Within AM05, ideal beta-cristobalite GeO2 (Fd-3m) (-1% biaxial strain in the (110) plane) is found to have a calculated band-gap energy of 2.22 eV. Measurements on unstrained GeO2 (rutile, P42/mnm) find a band gap of 4.68 eV. Within PET-MAD-S 1.6+D3(BJ) (machine-learned potential), WTiLi$_{2}$F$_{12}$ (R$\bar{3}$m, no. 166) (+3% biaxial strain in the (0001) plane, other dimensions held) is found to have a strain energy of 5.231 meV atom⁻¹ and an average in-plane stress (tensile positive) of 1.726 GPa. AuSbV$_{2}$O$_{7}$ (C2, no. 5) (+3% biaxial strain in the (001) plane, other dimensions held) was studied in LDA+U (remark: doubtful), where its effective mass of electrons equals 2.12 m_e. Within PBE, CuAu-ordered Ga$_{0.5}$Al$_{0.5}$N (P$\bar{4}$m2, no. 115) (-1.5% uniaxial strain along [001]) is found to have an average strain perpendicular to the loading direction of 0.522 %. Within GW (G₀W₀@PBE), ordered Sn$_{0.5}$Si$_{0.5}$O$_{2}$ (Cmmm, no. 65) (+4.5% shear strain between [010] and [100]) is found to have a calculated band-gap energy of 4.16 eV. Within LAK, Co$_{2}$Fe$_{2}$N (P4/mmm, no. 123) (-3.6% biaxial strain in the (001) plane, other dimensions held) is found to have a net magnetization of 1.78 μ_B/atom. AuCoZr$_{4}$ (I422, no. 97) was studied in MACE-MPA-0 (machine-learned potential), where its enthalpy of formation equals -0.28 eV per atom. LiNbO3-type manganese metastannate (at 2.5 GPa) was studied in RPBE, where its largest local spin magnetic moment μ$_{spin}$ equals 3.997 μ_B. Ti$_{5}$NbHf$_{2}$Si$_{8}$ (Pmm2, no. 25) (+1.2% biaxial strain in the (010) plane) was studied in PBEsol, where its cell volume per atom equals 15.4 Å3/atom. Within PBE, NbTaO$_{5}$ (Pmc2$_{1}$, no. 26) (+1.5% uniaxial strain along [010], other dimensions held) is found to have an average nearest-neighbor distance of 1.864 Å, a shortest bond length from Ta to its first coordination sphere of 1.822 Å and a longest Ta bond length in the first coordination shell of 2.083 Å. Within PBEsol, ferroelectric lithium niobate (+1% uniaxial strain along [11-20]) is found to have a cell volume per atom of 10.6 Å3/atom. As measured, unstrained LiNbO3 (R3c) has a volume of 10.62 Å³/atom (293 K, diffraction). Within SevenNet-0+D3(BJ) (machine-learned potential), Zn$_{5}$Hg$_{2}$STe$_{6}$ (R3m, no. 160) is found to have a Voigt–Reuss–Hill shear modulus of 10.97 GPa, an E$_{Hill}$ of 30.53 GPa, a C$_{11}$ of 63.13 GPa, a C$_{12}$ of 38.28 GPa, a C$_{13}$ of 36.15 GPa and a C$_{33}$ of 78.54 GPa. NiRu$_{3}$ (Cmc2$_{1}$, no. 36) (-3% uniaxial strain along [001]) was studied in PBEsol, where its density of states N(E) averaged over approximately E$_{F}$ ± 0.2 eV equals 1.060 states/eV per atom. Within PBEsol, Ti$_{3}$SrBa$_{2}$O$_{9}$ (Cmmm, no. 65) (-1% biaxial strain in the (001) plane) is found to have a strain energy of 3.096 meV atom⁻¹ and an average in-plane stress (tensile positive) of -3.838 GPa. Within rev-vdW-DF2, WSe3 (Pm-3m) is found to have a density of states N(E) averaged over approximately E$_{F}$ ± 0.2 eV of 0.761 states/eV per atom. Within PBEsol, Hf$_{2}$PbBaO$_{6}$ (P4/mmm, no. 123) is found to have a cell volume per atom of 14.1 Å3/atom. Fe (Fm-3m) was studied in MEAM (force field), where its Voigt–Reuss–Hill shear modulus equals 42.90 GPa, its E$_{Hill}$ equals 118.8 GPa, its C$_{11}$ equals 193.4 GPa, its C$_{12}$ equals 162.0 GPa, its C$_{44}$ equals 81.81 GPa and its polycrystalline Poisson's ratio ν (Hill average) equals 0.385. Experiment gives Fe (Im-3m) a shear modulus of 81.4 GPa (293 K) and a Young's modulus of 211.4 GPa (293 K, soft). Experiment gives Fe (α, Im-3m) a Poisson's ratio of 0.29 (298 K). Zn$_{2}$BaAs$_{2}$ (Pnma, no. 62) (-3% uniaxial strain along [100]) was studied in PET-OMAD-S+D3(BJ) (machine-learned potential), where its cell volume per atom equals 21.3 Å3/atom. Experiment gives unstrained Zn2BaAs2 (Pnma) a volume of 23.19 Å³/atom (diffraction). Within PBEsol, InSc$_{2}$N$_{3}$ (Immm, no. 71) (+1.2% biaxial strain in the (001) plane) is found to have a cell volume per atom of 11.9 Å3/atom. Within PBE, ordered Ge$_{0.5}$Si$_{2.5}$N$_{4}$ (Pm, no. 6) (+0.75% biaxial strain in the (001) plane) is found to have a hole effective mass (harmonic mean over directions) of 1.074 m_e, a strain energy of 1.616 meV atom⁻¹ and an average in-plane stress (tensile positive) of 3.159 GPa. CsRbSnI6 (F-43m) (+0.75% uniaxial strain along [111]) was studied in PBEsol, where its strain energy equals 0.129 meV atom⁻¹ and its uniaxial stress (tension positive) equals 0.138 GPa. CaLiP (P$\bar{6}$2m, no. 189) was studied in LDA, where its effective mass of electrons equals 0.35 m_e. Mg2Zn2Se3Te (P3m1) was studied in LDA, where its calculated E$_{g}$^dir equals 0.601 eV. rock-salt lithium fluoride (+1% biaxial strain in the (001) plane) was studied in RPBE+D3, where its lowest zone-centre optic mode frequency (negative when imaginary) equals 218.7 cm^-1, its mean high-frequency relative permittivity equals 1.990, its n$_{avg}$ (long-wavelength limit, mean over directions) equals 1.411 and its optical birefringence (extraordinary minus ordinary) equals -0.004. In experiments on unstrained LiF (Fm-3m), the electronic permittivity is 1.92 and the refractive index is 1.38 (at 540 nm). Pt2CuAl (P4/mmm) (-1% biaxial strain in the (100) plane) was studied in PBE, where its cell volume per atom equals 14.0 Å3/atom. Within r2SCAN+rVV10, AlBN$_{2}$ (P$\bar{6}$m2, no. 187) is found to have a cell volume per atom of 11.3 Å3/atom. InB$_{2}$AsSb$_{2}$ (I$\bar{4}$m2, no. 119) was studied in LDA, where its cell volume per atom equals 21.0 Å3/atom. A freestanding sheet of niobium dioxide (-0.8% uniaxial strain along a shortest lattice vector) was studied in PBEsol (remark: doubtful: the cells may differ in a second way, such as a distortion that only some of them made, so their differences needn't come from the stated change), where its average nearest-neighbor distance equals 2.016 Å, its shortest bond length from O to its first coordination sphere equals 2.016 Å, its longest O bond length in the first coordination shell equals 2.092 Å and its transverse in-plane strain ε$_{trans}$ equals 0.896 %. Cd3SSeTe (P3m1) was studied in PET-OMat-S (machine-learned potential) (remark: without LO-TO splitting), where its highest-frequency Γ mode without LO–TO splitting equals 253 cm^-1. Within r2SCAN, Nb$_{2}$TiHf$_{3}$N$_{6}$ (P$\bar{3}$m1, no. 164) (+1.5% biaxial strain in the (0001) plane) is found to have a density of states N(E) averaged over approximately E$_{F}$ ± 0.4 eV of 0.355 states/eV per atom, a strain energy of 7.316 meV atom⁻¹ and an average in-plane stress (tensile positive) of 7.184 GPa. MgZrRuIn (P4mm) (-1.5% uniaxial strain along [110]) was studied in PBEsol, where its calculated band-gap energy equals 0.00 eV. Ta$_{2}$Zn$_{4}$O$_{9}$ (P$\bar{3}$c1, no. 165) (-1.5% biaxial strain in the (0001) plane) was studied in r2SCAN, where its effective mass of electrons equals 0.60 m_e.